formula & symmetry & system & theory & average volume per atom [Å³/atom] & measured \\
\hline
TiWAl & Fmm2, #42 & -2.4% axial strain in the [010] direction & PET-MAD-S 1.6 (machine-learned potential) & 15.8 & - \\
PtNi₅ & Pmmm, #47 & -2% axial strain in the [001] direction & PET-OMat-S (machine-learned potential) & 11.6 & - \\
PdTe₂ & P3̄m1, #164 & +2.4% equibiaxial strain in (0001) & r2SCAN & 25.6 & unstrained PdTe2 (P-3m1): volume = 23.90 Å³/atom (113 K, diffraction) \\
Tl3AsSe3 & R3m & - & r2SCAN & 30.1 & volume = 28.50 Å³/atom (diffraction) \\
ordered Si₀.₅Ge₀.₅ & P3m1, #156 & - & LDA & 20.9 & - \\
Pt₂Ge & P6₃/mmc, #194 & at 6 gigapascals & PBEsol & 14.8 & - \\
PtRuCuAl & Pmmm, #47 & at 9 gigapascals & CHGNet 0.3.0 (machine-learned potential) & 13.0 & - \\
ZrGeH₃ & Cmcm, #63 & - & PET-OMat-S (machine-learned potential) & 10.4 & - \\
ordered Zr₀.₂₅Ti₀.₇₅Si & Pm, #6 & +3% equibiaxial strain in (100) & PBEsol & 15.9 & - \\
HgCd₃S₃Te & Cm, #8 & - & PBE+D3 & 27.6 & - \\
B1 HfC & - & - & LDA & 12.0 & - \\
MgPb₂TeO₆ & P4/mmm, #123 & P4/mmm atomic arrangement with 67% mixed pairs & PET-OMat-S (machine-learned potential) & 13.4 & MgPb2TeO6 (Fm-3m): volume = 12.72 Å³/atom (diffraction) \\
ordered Ge₀.₇₅Sn₀.₂₅ & P4̄m2, #115 & - & GFN1-xTB (tight binding) & 26.2 & - \\
CuAu-I-type GaSb₀.₅As₀.₅ & - & - & LDA & 24.8 & - \\
InGaScAs₃ & I4mm, #107 & - & MACE-MPA-0 (machine-learned potential) & 22.6 & - \\
ZnO & F4̄3m, #216 & - & PBE & 12.3 & ZnO (P63mc): volume = 11.90 Å³/atom (293 K, diffraction) \\
ScBP₂ & Amm2, #38 & at 4 gigapascals & PBEsol & 14.7 & - \\
Pb₄Sb₂S₅Te₂ & R3̄m, #166 & - & rev-vdW-DF2 & 27.8 & - \\
In₃Ga₃S₂Se₄ & Cm, #8 & -2% axial strain in the [100] direction & r2SCAN+D3(BJ) & 25.8 & - \\
BeZnSeTe & P3m1, #156 & +1.5% equibiaxial strain in (0001) & optB88-vdW & 23.8 & - \\
Pb₂HfNbO₆ & P4/mmm, #123 & -2% axial strain in the [100] direction & PBE & 14.0 & - \\
BiSb₃Te₆ & R3m, #160 & +2.4% axial strain in the [11̄00] direction & PBE+D3(BJ) & 32.2 & - \\
Ga₃N₂Sb & P3m1, #156 & +1.5% equibiaxial strain in (0001) & rev-vdW-DF2 & 17.1 & - \\
CSi7 & Cm & +1.5% biaxial strain in the (001) plane & r2SCAN & 17.7 & - \\
MgCr2O4 & Cmc21 & - & vdW-DF-C09 & 9.2 & MgCr2O4 (Fd-3m): volume = 10.33 Å³/atom (diffraction) \\
Ba3WO6 & R-3 & -0.8% biaxial strain in the (0001) plane & CHGNet 0.3.0 (machine-learned potential) & 19.2 & - \\
GaP & R3̄m, #166 & - & RPBE+D3 & 21.1 & GaP (F-43m): volume = 20.24 Å³/atom (diffraction) \\
Pb6ZnS7 & R-3m & - & MACE-MPA-0 (machine-learned potential) & 25.5 & - \\
Sc₂GaN₃ & P3̄m1, #164 & - & SevenNet-0 (machine-learned potential) & 10.9 & - \\
Bi₈Te₉ & R3̄m, #166 & -2% equibiaxial strain in (0001) & GFN1-xTB (tight binding) & 30.5 & unstrained Bi8Te9 (R-3m): volume = 34.02 Å³/atom (diffraction) \\
Tl₂BiSbSe₄ & C2/m, #12 & - & PBEsol & 28.1 & - \\
ZnNiSb₂ & P3̄m1, #164 & - & PBE & 20.3 & - \\